We ran vdW-DF-cx on rutile ruthenia (remark: doubtful: it includes the strain energy of another functional's geometry) and found that its formation energy is -1.2 eV per atom. In the lab, RuO2 (P42/mnm) shows a formation enthalpy of -313.5 kJ/mol (298.15 K, solid-electrolyte emf with measured heat capacities).
We ran MACE-MPA-0 (machine-learned potential) on Cr3Si-type PtTi3 and found that its formation energy is -0.7 eV per atom.
We ran mBEEF on tetragonal YGe2 (I41/amd, No. 141) (remark: doubtful: it includes the strain energy of another functional's geometry) and found that its formation energy is -0.6 eV per atom.
We ran DFT (LDA) on A-type Lu2O3 (P-3m1) (remark: doubtful: it includes the strain energy of another functional's geometry) and found that its formation energy is -3.8 eV per atom. When Lu2O3 (cubic, Ia-3) is measured, the formation enthalpy is -1878.2 kJ/mol (298 K).
When tetragonal CoLaGe3 (I4mm, No. 107) is calculated with PET-OMat-S (machine-learned potential), the formation energy is -0.6 eV per atom.
We ran RPA@r²SCAN on cubic PbRuNbLi (F-43m, No. 216) and found that its formation energy is -0.2 eV per atom.
We ran DFT (r2SCAN) on orthorhombic GaZnPO (Pmc21, No. 26) and found that its formation energy is -0.9 eV per atom.
When cubic RuCs2I6 (Fm-3m, No. 225) is calculated with DFT (r2SCAN) (remark: doubtful: it includes the strain energy of another functional's geometry), the formation energy is -1.0 eV per atom.
When tetragonal PdPtFe2SiGe (P4mm, No. 99) (superlattice, 2/2 stacking) is calculated with PET-OMat-S (machine-learned potential), the formation energy is -0.4 eV per atom.
We ran DFT (r2SCAN) on monoclinic ordered Hf3Sn0.5Ge0.5N (C2/m, No. 12) (superlattice, 2/2 stacking) and found that its formation energy is -1.1 eV per atom.
When hexagonal InNi2CoSb (P-6m2, No. 187) is calculated with RPA@r²SCAN (remark: doubtful: it includes the strain energy of another functional's geometry), the formation energy is 0.0 eV per atom.
We ran DFT (r2SCAN) on rhombohedral AlZnCu2Sc4 (R-3m, No. 166) and found that its formation energy is -0.4 eV per atom.